{"formula": "IrSi", "sg": "P213", "xc": "DFT (PBEsol)", "V/N [Å³ per atom]": 13.2, "measured": "IrSi (Pnma): volume 13.99 Å³/atom (diffraction)"}
{"formula": "WMoTe4", "case": "2D slab", "xc": "SevenNet-0 (machine-learned potential)", "remark": "without LO-TO splitting", "maximum zone-center phonon frequency (no LO-TO splitting) [1/cm]": 221}
{"formula": "willemite-II Si3N4", "sg": "#220", "case": "under uniaxial strain of -1.5% in the [001] direction", "xc": "GFN1-xTB (tight binding)", "remark": "doubtful", "directionally averaged hole effective mass (harmonic mean) [m_0]": 2.408}
{"formula": "Ni3SO6", "sg": "R3", "xc": "SevenNet-0 (machine-learned potential)", "remark": "not the ground state", "GH [GPa]": 66.60, "Hill-averaged Young's modulus [GPa]": 177.2, "C11 [GPa]": 301.8, "C12 [GPa]": 171.5, "C13 [GPa]": 106.3, "C33 [GPa]": 229.6}
{"formula": "trigonal BaMoP2O8", "sg": "#164", "xc": "DFT (PBE)", "remark": "doubtful: it includes the strain energy of another functional's geometry", "E_f [eV atom⁻¹]": -2.36}
{"formula": "orthorhombic Ba4Ti2PtO10", "sg": "#64", "case": "under uniaxial strain of +1% in the [010] direction", "xc": "DFT (PBE)", "remark": "doubtful", "directionally averaged hole effective mass (harmonic mean) [m_0]": 2.365}
{"formula": "TlGaTeSe", "sg": "P4/mbm", "xc": "HSE06@PBE", "calculated band gap Eg [eV]": 0.80}
{"formula": "B2 WMo", "case": "atoms initially in the CsCl-type arrangement", "xc": "DFT (PBE)", "electronic DOS in a window of about ±0.2 eV centered on the Fermi energy [states/eV per atom]": 0.529}
{"formula": "rhombohedral Co2PdNi4", "sg": "#166", "xc": "PET-OMat-S (machine-learned potential)", "C44 [GPa]": 78.87, "Voigt-Reuss-Hill Poisson ratio ν_VRH": 0.281, "polycrystalline longitudinal sound velocity [km/s]": 5.611, "transverse sound velocity vt of the polycrystalline aggregate [km/s]": 3.098, "Debye temperature (elastic) [K]": 454.4}
{"formula": "tetragonal Cd2SeTe", "sg": "#115", "case": "(001) in-plane biaxial strain of +1%", "xc": "DFT (PBEsol)", "out-of-plane strain ε⊥ for the (001) orientation [%]": -1.448}
{"formula": "WMo3O12", "sg": "Pm", "xc": "HSE06 hybrid DFT", "calculated band gap Eg [eV]": 2.60}
{"formula": "Ga", "sg": "Cmce", "case": "-2.4% biaxial strain in the (001) plane", "xc": "DFT (PBEsol)", "a [Å]": 4.390, "cell parameter along the b axis [Å]": 7.464, "cell parameter along the c axis [Å]": 4.599, "D_calc [g/cm3]": 6.147, "average nearest-neighbor distance ⟨dNN⟩ [Å]": 2.460, "distance from gallium to the closest atom in its first coordination shell [Å]": 2.460, "measured": "Ga (Cmce): a = 4.511, b = 7.645, c = 4.517 Å (diffraction, on the paper's own axes); unstrained Ga (alpha (A11), Cmce): density 5.91 g/cm³"}
{"formula": "tetragonal MgCu6Zn", "sg": "#123", "xc": "LAK", "remark": "doubtful: it includes the strain energy of another functional's geometry", "E_f [eV atom⁻¹]": -0.03}
{"formula": "tetragonal Eu2STe", "sg": "#123", "case": "under uniaxial strain of +2% in the [001] direction", "xc": "MACE-MPA-0 (machine-learned potential)", "V/N [Å³ per atom]": 31.0}
{"formula": "B3 AlAs", "case": "(001) in-plane biaxial strain of +2.25%, no out-of-plane cell relaxation", "xc": "HSE06@PBE", "calculated lowest direct band-gap energy E_dir [eV]": 2.310, "measured": "unstrained AlAs (zincblende, F-43m): smallest direct gap 3.03 eV (300 K, excitonic gap, high impurity content, photoluminescence)"}
{"formula": "triclinic Hf3ZrO8", "sg": "#1", "case": "shear strain of +3% between the [010] and [001] directions", "xc": "r2SCAN meta-GGA", "remark": "doubtful", "directionally averaged hole effective mass (harmonic mean) [m_0]": 2.599}
{"formula": "monoclinic Co2Ni5Al7", "sg": "#10", "case": "(010) in-plane biaxial strain of +1.2%", "xc": "MEAM (force field)", "strain-induced change in total energy [meV per atom]": 2.409, "average in-plane stress (tensile positive) [GPa]": 2.619}
{"formula": "LiRu3Si2", "sg": "P6/mmm", "xc": "DFT (PBEsol)", "electronic DOS in a window of about ±0.2 eV centered on the Fermi energy [states/eV per atom]": 1.057, "spin polarization near EF [%]": 3.78, "largest atomic spin magnetic moment [Bohr magnetons]": 0.367}
{"formula": "Ag3CuBr4", "sg": "R-3m", "xc": "PET-OMAD-S (machine-learned potential)", "lowest zone-center optical phonon frequency (negative if imaginary) [1/cm]": 21.66}
{"formula": "NbW2MoSe8", "sg": "P-6m2", "xc": "r2SCAN meta-GGA", "remark": "doubtful: it includes the strain energy of another functional's geometry", "E_f [eV atom⁻¹]": -0.72}
{"formula": "rock-salt NaBr", "sg": "#225", "xc": "DFT (PBE)", "calculated lowest direct band-gap energy E_dir [eV]": 4.191, "measured": "band gap 7.1 eV"}
{"formula": "Hg3S2Se", "sg": "C2", "case": "+2% biaxial strain in the (001) plane", "xc": "PET-OMAD-S+D3(BJ) (machine-learned potential)", "strain-induced change in total energy [meV per atom]": 2.515, "average in-plane stress (tensile positive) [GPa]": 0.875}
{"formula": "rhombohedral Al2PSb", "sg": "#160", "case": "(11-20) in-plane biaxial strain of -0.8%", "xc": "DFT (PBEsol)", "strain-induced change in total energy [meV per atom]": 1.382, "average in-plane stress (tensile positive) [GPa]": -1.092}
{"formula": "tetragonal KAgIn2Se4", "sg": "#82", "xc": "DFT (PBE)", "V/N [Å³ per atom]": 32.2}
{"formula": "orthorhombic CdBeF4", "sg": "#65", "xc": "PET-MAD-S 1.6 (machine-learned potential)", "V/N [Å³ per atom]": 11.1}
{"formula": "Mg3ZnSe4", "sg": "P-43m", "case": "on the lattice of ZnCd3Se4", "xc": "DFT (PBE)", "average nearest-neighbor distance ⟨dNN⟩ [Å]": 2.603, "average of the 4 shortest interatomic distances from the Mg site [Å]": 2.655}
{"formula": "monoclinic Si3GeO8", "sg": "#3", "xc": "DFT (PBEsol)", "D_calc [g/cm3]": 4.905, "average nearest-neighbor distance ⟨dNN⟩ [Å]": 1.773, "a [Å]": 4.137, "cell parameter along the b axis [Å]": 5.110, "cell parameter along the c axis [Å]": 4.563, "lattice parameter β (conventional cell) [deg]": 90.69}
{"formula": "tetragonal PbSiGe2", "sg": "#115", "xc": "DFT-LDA", "E_f [eV atom⁻¹]": 0.21}
{"formula": "Ni2BiBr", "sg": "P-4m2", "xc": "PET-OMat-S (machine-learned potential)", "GH [GPa]": 10.75, "Hill-averaged Young's modulus [GPa]": 30.21, "C11 [GPa]": 69.80, "C12 [GPa]": 26.83, "C13 [GPa]": 49.67, "C33 [GPa]": 133.3}
{"formula": "orthorhombic TaVO4", "sg": "#31", "xc": "SevenNet-0 (machine-learned potential)", "V/N [Å³ per atom]": 11.7}
{"formula": "monoclinic Ge2SiN4", "sg": "#9", "xc": "HSE06@PBE", "calculated band gap Eg [eV]": 4.17}
{"formula": "orthorhombic In4N3As", "sg": "#38", "case": "(010) in-plane biaxial strain of +2%", "xc": "GFN1-xTB (tight binding)", "strain-induced change in total energy [meV per atom]": 4.429, "average in-plane stress (tensile positive) [GPa]": 1.828}